First-principles data

[GGA-PBEsol] Ti2MoCu (Fm-3m), (110) surface, 8.7 Å film: calculated band-gap energy = 0.00 eV
[HSE06 hybrid DFT] NbTi2C3(10-10) surface (P-3m1), 5.3 Å film: calculated band-gap energy = 0.00 eV
[r2SCAN+SOC] SrGeN2(001) surface (P21/c), 10.5 Å film: calculated band-gap energy = 1.85 eV
[r2SCAN meta-GGA] V2TiMoO8 (Cmm2): calculated band-gap energy = 0.00 eV
[HSE06 hybrid DFT] CaZrP (P4/nmm): calculated band-gap energy = 0.00 eV
[r2SCAN+rVV10] SnGeSSe (P21/m), sheet, 1 layer: calculated band-gap energy = 1.17 eV
[HISS] MoPt2SiGe2 (Pmc21), (010) surface, 9.3 Å film: calculated band-gap energy = 0.00 eV
[HISS] CoNi3Ag2Al6 (I4mm): calculated band-gap energy = 0.00 eV
[HSE06 hybrid DFT] MgLuScB6 (P-6m2): calculated band-gap energy = 0.00 eV
[HISS+SOC] LaRuCoB2 (I-4m2): calculated band-gap energy = 0.00 eV
[HSE06 hybrid DFT] InPS2Se2 (C2): calculated band-gap energy = 2.67 eV
[MS-B86bl] V4MoIr5(110) surface (P4/mmm), 7.7 Å film: calculated band-gap energy = 0.00 eV
[HSE06 hybrid DFT] Cs2SnBr4I2(100) surface (I4/mmm), 15.9 Å film: calculated band-gap energy = 2.12 eV; vs measured: Cs2SnBr4I2 (alloy, Fm-3m): band gap = 1.63 eV (film, from diffuse reflectance spectra)
[DFT-LDA] MgCdSe2 (Cm), (010) surface, 10.6 Å film: calculated band-gap energy = 1.91 eV
[HSE06 hybrid DFT] Ca2NbN3(100) surface (C2/c), 9.2 Å film: calculated band-gap energy = 2.56 eV
[HSE06 hybrid DFT] HfZrAg(100) surface (P4/nmm), 7.7 Å film: calculated band-gap energy = 0.00 eV